First-principles data

Calculations on Hf₂ZrSnS₈ (P1) with GW (G0W0@PBEsol) yield a theoretical band gap of 1.09 eV.

Calculations on Sn₂ZnN (P6₃/mmc) (fixed Ti₂ZnN cell) with DFT (r2SCAN) yield a theoretical band gap of 0.00 eV.

Calculations on K₂MnS₂ (Ibam) (+1.5% strain along [100], no Poisson relaxation) with DFT (r2SCAN) yield a theoretical band gap of 1.93 eV.

With hybrid DFT (HSE06), we obtain for PbZnTe2 (I-42d) a theoretical band gap of 1.29 eV.

With WC, we obtain for FeCuAl (P4/nmm) (all spins aligned parallel) a theoretical band gap of 0.00 eV.

Calculations on 2H-WTe₂ with HSE03 yield a theoretical band gap of 1.11 eV. Measurements on WTe2 (1T' monolayer, Pmn21) find a band gap of 0.06 eV (monolayer, film, doped, ARPES).

With revTPSS, we obtain for RbNiO₆I (P312) (under 3 GPa) a theoretical band gap of 1.48 eV.

With HSE06+D3(BJ), we obtain for Ti2Cl3Br3 (Amm2) a theoretical band gap of 1.52 eV.

With DFT-PBEsol, we obtain for TaSn (I4/mmm) a theoretical band gap of 0.00 eV.

Calculations on Ga4Al3Sb3As4 (Imm2) with hybrid DFT (HSE06) yield a theoretical band gap of 1.04 eV.

With N12-SX, we obtain for SnPSe (Pnna) (-3% biaxial strain in the (001) plane) a theoretical band gap of 2.22 eV.

Calculations on MoSeTe (Cm) with DFT (r2SCAN) yield a theoretical band gap of 0.81 eV.

With MS-PBEl, we obtain for Pb₂CaB₆O₁₂ (R3̄) (-2.25% isotropic strain within the (0001) plane) a theoretical band gap of 4.46 eV.

With DD-PBE0, we obtain for CsNa₂PSe₄ (I4̄2m) a theoretical band gap of 3.32 eV.

Calculations on BSb (P4₂/mnm) with SOGGA11-X yield a theoretical band gap of 2.80 eV.

With DFT (r2SCAN), we obtain for Ca2Nb2SnGe (Cmcm) a theoretical band gap of 0.00 eV.